crystal & space group & case & functional & remark & result & measured \\
\hline
CuP2U & I4/mmm & - & r2SCAN meta-GGA & - & total magnetic moment per atom 0.52 μB per atom & net moment 0.245 μB/atom (by magnetic measurements, on a single crystal) \\
MoO8V2 & P1 & chemically ordered, Cm & DFT (PBEsol) & doubtful: a label or description may not fit the structure that was computed & total-energy difference E − E(ordered Cmm2) 14.98 meV atom⁻¹ & - \\
CaGe2PdRh & I-4m2 & - & r2SCAN meta-GGA & - & C33 161.2 GPa; C44 50.75 GPa; νH 0.320; longitudinal sound velocity vl (polycrystalline) 4.730 km/s; polycrystalline shear wave velocity 2.432 km/s; Debye temperature from elastic wave velocities 308.4 K & - \\
Pb2Hf2ZrO8 & C2/m & at 20 GPa & DFT (PBEsol) & - & strong optical absorption onset E_onset at 10 μm⁻¹ 3.618 eV; spectral reflectance at 589 nm 18.37 %; index of refraction at 589 nm 2.500; optical constant k at λ = 589 nm 0.000; index of refraction at 193 nm 2.551; optical constant k at λ = 193 nm 1.403 & - \\
IrMnO4 & P2/m & biaxially strained by +1% in the (100) plane & HSE06 hybrid DFT & doubtful & computed VBM–CBM gap 0.00 eV & - \\
AlIn5P4Sb2 & P3m1 & cell parameters taken from In5AlAs4Sb2 & DFT (PBEsol) & - & incompressibility 41 GPa & - \\
4H-Ge & - & - & DFT (PBEsol) & - & G_VRH 45.48 GPa; polycrystalline Young's modulus (Hill) 110.8 GPa; C11 130.2 GPa; C12 36.28 GPa; C13 27.84 GPa; C33 145.5 GPa & Ge (Fd-3m): shear modulus 54.5 GPa (isotropic aggregate from single-crystal elastic data), Young's modulus 133 GPa (polycrystal, 298 K) \\
B2NP & Pmn21 & - & HSE06 hybrid DFT & - & computed VBM–CBM gap 1.12 eV & - \\
Lu2Mn2O7 & Fd-3m & at p = 4 GPa & DFT (PBEsol) & - & total magnetic moment per atom 0.55 μB per atom & Lu2Mn2O7 (Fd-3m) at ambient pressure: saturation moment per atom 0.4727 μB (powder, 5 K, magnetization versus field) \\
V3B2 & P4/mbm & -0.8% biaxial strain in the (001) plane & r2SCAN meta-GGA & - & index of refraction at 589 nm 3.574; index of refraction at 193 nm 1.980 & - \\
Tl2SeCl4Br2 & I4/mmm & -1.5% biaxial strain in the (001) plane & PET-OMat-S (machine-learned potential) & - & strain energy Es 0.923 meV atom⁻¹; mean in-plane stress σ∥ (positive = tensile) -0.335 GPa & - \\
BGa3N2P2 & P3m1 & - & DFT-LDA & doubtful: it includes the strain energy of another functional's geometry & E_f -0.47 eV/atom & - \\